| Crystal | Space group | System | Theory | Remark | Result | experiment |
|---|---|---|---|---|---|---|
| Ga2AlIn3P3As3 | P31m | biaxial ε∥ = +0.5%, (0001) plane | r2SCAN+D3(BJ) | - | theoretical smallest direct gap 0.307 eV | - |
| SnNiAg2 | Fm-3m | - | PBEsol | - | density of states within about 0.2 eV of the Fermi level 0.498 states/eV per atom; mean Fermi velocity 6.527 10⁵ m/s | - |
| rhombohedral TiBaO3 | - | biaxial ε∥ = +1%, (0001) plane | WC | - | volume 13.0 Å³/atom | unstrained TiBaO3 (R3m): volume = 12.83 Å³/atom (diffraction) |
| MoIn | Pm-3m | - | revPBE | - | volume 18.8 Å³/atom | - |
| InAlN2 | P3m1 | +2.25% uniaxial strain along [1-100] | PBEsol | - | mean transverse strain -0.591 % | - |
| GeSiN2O | Cc | biaxial ε∥ = +0.5%, (100) plane | PBE | - | volume 13.3 Å³/atom | - |
| YScO3 | R-3 | with the lattice vectors of ScInO3 | LDA | - | theoretical band gap 4.42 eV | YScO3 (phase not stated): band gap = 5.8 eV (film, co-sputtered on Ge) |
| WCuSr2O6 | Fm-3m | - | PBE | - | energy of formation -2.20 eV/atom | - |
| NbVTaCN2 | Amm2 | biaxial ε∥ = -1.5%, (010) plane | PET-OMat-S (machine-learned potential) | - | volume 10.8 Å³/atom | - |
| AlGaAsSb | R3m | biaxial ε∥ = +1.6%, (0001) plane | GW (G₀W₀@PBE) | - | theoretical smallest direct gap 0.806 eV | - |
| hexagonal K3Sb | - | - | r2SCAN | - | theoretical band gap 0.80 eV | band gap = 1.1 eV (hexagonal, n-type photocathode) |
| MoTiN2 | P-3m1 | - | LDA | doubtful | density of states within about 0.2 eV of the Fermi level 0.263 states/eV per atom | - |